At the PBE+D3(BJ) level, Zr2S2SeTe (space group Pm) shows a cell volume per atom of 24 Å^3/atom.
According to PBE, CoPd (space group C2/m, monoclinic) has a cell volume per atom of 13 Å^3/atom.
At the PET-OMat-S (machine-learned potential) level, Ni6Cd2HgPb3 (space group P-6m2) shows a cell volume per atom of 18 Å^3/atom.
At the PBEsol level, rock-salt CaTe (space group Fm-3m) shows a cell volume per atom of 31 Å^3/atom. As measured, it has a volume of 31.93 Å³/atom (diffraction).
At the PET-OMat-S (machine-learned potential) level, CrWN$_2$ (space group P$\bar{3}$m1, trigonal) shows a cell volume per atom of 9 Å^3/atom.
At the PBE level, wurtzite InSb shows a cell volume per atom of 37 Å^3/atom. In the lab, InSb (F-43m) shows a volume of 33.98 Å³/atom (diffraction).
According to MACE-MPA-0+D3(BJ) (machine-learned potential), GaSb has a cell volume per atom of 29 Å^3/atom.
According to r²SCAN, TiMoP$_2$ (space group Imm2, orthorhombic) has a cell volume per atom of 15 Å^3/atom.
At the MACE-MPA-0 (machine-learned potential) level, ScCuP2 (space group P4/nmm) shows a cell volume per atom of 15 Å^3/atom.
At the PBEsol level, In$_2$Al$_3$B$_3$N$_8$ (space group Pm, monoclinic) shows a cell volume per atom of 10 Å^3/atom.
According to PET-OMAD-S (machine-learned potential), Hg$_2$Al$_3$InSe$_8$ (space group C2, monoclinic) has a cell volume per atom of 26 Å^3/atom.
At the PBE level, lanarkite (Pb$_2$SO$_5$) shows a cell volume per atom of 17 Å^3/atom. Measurements on it find a volume of 15.39 Å³/atom (diffraction).